Na2TaNbO6 [Fm-3m] by DFT-PBE => bulk modulus 188 GPa
In2AlP3 [I-4m2], (1 0 0) facet, 6.1 Å thick layer by DFT (LDA) => electron affinity 5.1 eV
RbSrCO3F [P-6m2], (11-20) facet, 5.3 Å thick layer by DFT-r2SCAN => electron affinity 1.2 eV
HfTiNbN3 [I4mm], Nb_{Ti}×, 30 atoms per supercell by DFT-PBE => density of states within about 0.4 eV of the Fermi level 0.353 states/eV per atom
Nb2O5 [Pmmn] by DFT (LDA) => volume 14 Å³ per atom; vs experiment: Nb2O5 (C2/c): volume 11.91 Å³/atom (diffraction)
ZnO, (10-10) facet, 11.2 Å thick layer by rigid-ion Morse (force field) => surface energy 1.2 J/m²
TiVCN [R3m], Vac_{C}×, 28 atoms per supercell, pure elements as reference by PET-OMat-S (machine-learned potential) => formation energy 0.2 eV
WSeS, freestanding sheet by HSEsol (remark: doubtful) => ionization energy 5.7 eV
GeBiSbTe4 [R3m] by DFT (LDA) => volume 30 Å³ per atom
Ge7C [P-43m], N substituting for C, 1 in 4 by DFT-PBE => substitution energy -0.1 eV
W2S3Te [Pmc21], freestanding sheet, 1L by vdW-DF-C09 => calculated band gap 1.5 eV
WTi3C4 [R-3m] by DFT-PBEsol => lattice constant a 3.040 Å, lattice constant c 29.92 Å
Sn3Ge2 [P4/mbm], (100) surface, 12.0 Å film by DFT-r2SCAN => surface energy 0.3 J/m²
AgCu2Al3O6 [C2/m] by DFT-PBEsol => formation energy -2.1 eV per atom
AlBNP [Pmm2], C_{N}, x_C = 25% by DFT-r2SCAN => lattice constant a 2.847 Å, lattice constant b 3.262 Å, lattice constant c 4.873 Å, mean distance from the doped site to its 2 nearest neighbours 1.672 Å, change in volume per atom 1.465 %
In3NAs2 [P3m1], (11-20) facet, 8.1 Å thick layer by DFT-PBEsol => electron affinity 4.5 eV
In3Al2As2Sb3 [R3m], (11-20) facet, 8.9 Å thick layer by PET-MAD-S 1.6 (machine-learned potential) => surface energy 0.5 J/m²
InAs, Pb_{In}, 1 out of 16 by DFT-PBEsol => lattice constant a 6.120 Å, mean distance from the doped site to its 4 nearest neighbours 2.774 Å, change in volume per atom 1.409 %
CdSnO3 [R32], Al_{Cd}, 1 out of 6 by DFT-PBEsol (remark: doubtful) => substitution energy -3.3 eV
ThTl3, (111) thin film, approx. thickness 11 Å, Lu instead of the outermost Th by DFT-PBEsol (remark: doubtful) => work function 4.0 eV
Al2GeSiO7 [Cm], (0 1 0) facet, 11.8 Å thick layer by DFT (LDA) => ionization energy 7.3 eV
α-V2O5 [Pmmn], (010) surface, 17.5 Å film by PBE+U => ionization energy 6.6 eV
PtNiAl2 [Pmmm], (1 1 0) facet, 6.4 Å thick layer by DFT-PBE => work function 4.7 eV
Hf3TiTe8 [P2/m] by optB88-vdW (remark: doubtful: the average over energy may be far from the value at the Fermi level itself, and can even change the other way) => density of states within about 0.4 eV of the Fermi level 0.318 states/eV per atom